Calculated properties

Crystal; Symmetry; System; Theory; Remark; Result; experimental value
SnB2Se4; I422, No. 97; -; B3LYP; -; theoretical smallest direct gap 2.985 eV; -
VMo; Cmmm; -; HSE06 hybrid DFT; -; "density of states within about 0.2 eV of the Fermi energy 0.728 states/eV per atom; Fermi-surface average of vF 6.079 10⁵ m/s"; -
YCuP2; I-4m2, No. 119; -; r2SCAN meta-GGA; doubtful; Fermi-surface average of vF 4.871 10⁵ m/s; -
Cs2AuF; Cmcm, No. 63; -; DFT (PBEsol); doubtful: the gap is so narrow that the bands may be crossed or inverted; theoretical smallest direct gap 0.089 eV; -
CaLa2O4; Fd-3m; -; r2SCAN meta-GGA; -; average volume per atom 18.6 Å³/atom; -
Ga3AlNSbAs2; Pm, No. 6; -; HSE06 hybrid DFT; -; theoretical band-gap energy 0.00 eV; -
BaPt4Cd; F-43m, No. 216; -2% isotropic strain within the (001) plane; DFT (PBEsol); -; theoretical band-gap energy 0.00 eV; -
Cs2TeSOF4; Cm, No. 8; -; SevenNet-l3i5+D3(BJ) (machine-learned potential); without LO-TO splitting; ω_max(Γ) 814 cm-1; -
MgMnC2O6; R-3, No. 148; -0.5% isotropic strain within the (10-10) plane; PET-OMat-S (machine-learned potential); -; lowest optical phonon frequency at Γ (imaginary shown as negative) 170.2 cm-1; -
BaSn2Ge2; I4/mmm; -; DFT (PBEsol); -; ρλ along the c-axis 23.77 10⁻¹⁶ Ω m²; -
lanthanum diselenide (LaSe2); Immm, No. 71; +1.5% isotropic strain within the (010) plane; r2SCAN0+SOC; -; theoretical band-gap energy 2.73 eV; LaSe2 (P21/c): band gap 1.06 eV (film, optical transmission)
BAl4PSb4; R3m; -; MACE-MPA-0 (machine-learned potential); -; bulk elastic modulus 63 GPa; -
Ti7NbC4; R3m, No. 160; -; TM; -; average volume per atom 13.3 Å³/atom; -
BaSrGa2Si2; P4mm, No. 99; -; HISS; -; density of states within about 0.2 eV of the Fermi energy 0.302 states/eV per atom; -
Cd3Zn2S4Se; R3m; -1% uniaxial strain along [11-20]; PBE0+SOC; -; "theoretical smallest direct gap 2.243 eV; E(ε) − E(0) 0.461 meV/atom; uniaxial stress (+ tensile, − compressive) -0.618 GPa"; -
zincblende cadmium telluride; F-43m, No. 216; -2% isotropic strain within the (111) plane; Stillinger-Weber (force field); -; average volume per atom 33.1 Å³/atom; unstrained CdTe (F-43m): volume 34.01 Å³/atom (diffraction)
Te; P3121; -; mBJ; -; theoretical smallest direct gap 0.794 eV; band gap 0.33 eV
CsLiZnS2; I-4m2, No. 119; -; r2SCAN meta-GGA; -; theoretical smallest direct gap 3.191 eV; -
Ti4Fe; I4/m, No. 87; -; EAM (force field); without LO-TO splitting; ω_max(Γ) 301 cm-1; -
MnPd3O6; Cmmm, No. 65; -; HSE06 hybrid DFT; -; average volume per atom 11.0 Å³/atom; -
Ba3GeS3O2; Cmm2, No. 35; -; r2SCAN meta-GGA; -; ω_max(Γ) of the simulation cell 684.6 cm-1; -
Al2NP; P-4m2, No. 115; -0.8% uniaxial deformation along [100]; DFT (PBEsol); -; "lattice constant c 4.903 angstrom; mass per unit volume 2.790 g/cc; average nearest-neighbour interatomic distance 2.055 angstrom; shortest bond length from Al to its first coordination sphere 1.974 angstrom; maximum first-shell bond length around aluminum 1.982 angstrom; average transverse strain 0.282 %"; -
La3C2; P-3m1, No. 164; -; MS-B86bl; -; density of states within about 0.2 eV of the Fermi energy 0.400 states/eV per atom; -
LiCuIn2Te4; I-42m, No. 121; -; PET-OMat-S (machine-learned potential); without LO-TO splitting; ω_max(Γ) 323 cm-1; -
MoCrN; P4/nmm, No. 129; at the lattice parameters of NbCrN; r2SCAN meta-GGA; -; lowest optical phonon frequency at Γ (imaginary shown as negative) 107.4 cm-1; -
Ti3Zn2Ga; P4/mmm, No. 123; -; r2SCAN meta-GGA; -; ρλ along the c-axis 18.54 10⁻¹⁶ Ω m²; -
Hf3ZrN3; R3m; -; r2SCAN meta-GGA; -; average volume per atom 13.4 Å³/atom; -
Sc3PdC; I4/mcm, No. 140; -; HSE06 hybrid DFT; -; density of states within about 0.2 eV of the Fermi energy 0.721 states/eV per atom; -
Ta2Zr2GeSi; P4mm, No. 99; -; HSE06 hybrid DFT; -; density of states within about 0.2 eV of the Fermi energy 0.509 states/eV per atom; -
indium sulfide (In2S3); R-3c, No. 167; +1% isotropic strain within the (10-10) plane; HSE06 hybrid DFT; without LO-TO splitting; ω_max(Γ) 337 cm-1; unstrained In2S3 (beta, I41/amd): highest zone-centre phonon 368 cm⁻¹ (300 K, Raman)
Sc7InN8; P4/mmm; -; PET-OMAD-S (machine-learned potential); -; average volume per atom 11.3 Å³/atom; -
FeNi2ZnN; P4/mmm, No. 123; -; OFR2; -; magnetic moment per atom 0.36 μB/atom; -